| crystal | symmetry | system | theory | remark | highest phonon wavenumber at q = 0 (without LO–TO splitting) [cm-1] | experimental value |
|---|---|---|---|---|---|---|
| GaTlP₂ | No. 160 | lattice parameters set to TlInP₂ values | MACE-MPA-0 (machine-learned potential) | without LO-TO splitting | 281 | - |
| w-boron nitride | - | -1.5% isotropic strain within the (0001) plane | GGA-PBE | without LO-TO splitting | 1129 | unstrained BN (hexagonal, P63/mmc): highest zone-centre phonon = 1370 cm⁻¹ (Lorentz oscillator parameters from literature infrared data) |
| Fe₂BiAlO₆ | No. 146 | - | MACE-MPA-0 (machine-learned potential) | without LO-TO splitting | 579 | - |
| MoAg | P-6m2 | - | EAM (force field) | without LO-TO splitting | 190 | - |
| MgSiO3 | Cm | - | rigid-ion Morse (force field) | without LO-TO splitting | 964 | MgSiO3 (R-3): highest zone-centre phonon = 802 cm⁻¹ (powder, 293 K, Raman spectroscopy) |
| MoWSe₄ | No. 187 | +2.4% isotropic strain within the (0001) plane | GFN1-xTB (tight binding) | without LO-TO splitting | 294 | - |
| PdPtK₄F₁₂ | No. 166 | - | PET-MAD-S 1.6 (machine-learned potential) | without LO-TO splitting | 630 | - |
| RuAsP | No. 31 | - | GGA-PBEsol | without LO-TO splitting | 456 | - |